KSb<sub>2</sub> [C2/m] / HSE / computed band gap 0.70 eV
MnBaO<sub>2</sub> [Ima2] / r²SCAN / net spin moment 0.00 Bohr magnetons per atom
ZrCoLi<sub>2</sub>O<sub>4</sub> [I-4m2] / r2SCAN+U / net spin moment 0.00 Bohr magnetons per atom
CuMn<sub>2</sub>KSb<sub>2</sub> [I4<sub>1</sub>md] / r²SCAN / max. atomic moment 4.22 μB / saturation magnetization 0.00 T / energy advantage of parallel spin alignment over the best alternative arrangement -292 meV per magnetic atom
OsCaSiO<sub>5</sub> [C2/c] / r²SCAN / volume 11.8 Å³/atom
beta-thallium tellurite / r2SCAN+rVV10 / volume 19.5 Å³/atom [lab value: Tl2TeO3 (Pban): volume = 20.17 Å³/atom (298 K, diffraction)]
AgTaO<sub>3</sub> (silver tantalate) [R-3c] / r2SCAN+rVV10 / formation enthalpy -2.27 eV per atom
Ir<sub>8</sub>Os<sub>3</sub>Lu<sub>5</sub>B<sub>2</sub> [Amm2] / r²SCAN / crystal density 17.37 g/cm3 / decomposition energy ΔE<sub>d</sub> (compound minus competing phases) 30 meV per atom / cohesive energy E<sub>c</sub> 7.14 eV per atom / density of states at the Fermi energy 0.62 per eV per atom
CuBaB<sub>2</sub>O<sub>5</sub> [Pmmm] / r²SCAN / crystal density 4.21 g/cm3 / decomposition energy ΔE<sub>d</sub> (compound minus competing phases) 69 meV per atom / cohesive energy E<sub>c</sub> 5.96 eV per atom
WYBaNaO<sub>6</sub> [F-43m] / HSE / net spin moment 0.00 Bohr magnetons per atom
MnS (manganese(II) sulfide) [P4/nmm] / r2SCAN+rVV10 / crystal density 3.69 g/cm3 / cohesive energy E<sub>c</sub> 4.29 eV per atom [lab value: MnS (Fm-3m): density = 4 g/cm³ (green form), cohesive energy = 4.03 eV per atom]
PbIr<sub>4</sub>La [F-43m] / r²SCAN / net spin moment 0.00 Bohr magnetons per atom
ZnIn<sub>2</sub>S<sub>4</sub> (ZIS) [Cmc2<sub>1</sub>] / GGA-PBE / crystal density 4.58 g/cm3 / decomposition energy ΔE<sub>d</sub> (compound minus competing phases) 133 meV per atom / cohesive energy E<sub>c</sub> 3.08 eV per atom [lab value: ZnIn2S4 (layered hexagonal): density = 4.38 g/cm³]
ZnErF<sub>5</sub> [Immm] / r²SCAN / crystal density 6.78 g/cm3 / decomposition energy ΔE<sub>d</sub> (compound minus competing phases) 35 meV per atom
K4BeTe3O12 [R-3m] / r²SCAN / computed minimum vertical gap between the valence and conduction bands 2.16 eV
CoBe5 [F-43m] / r²SCAN (remark: the magnetic order is undecided) / max. atomic moment 0.13 μB / saturation magnetization 0.03 T / absolute DOS spin polarization at E<sub>F</sub> 19 % / energy advantage of parallel spin alignment over the best alternative arrangement 0.0 meV per magnetic atom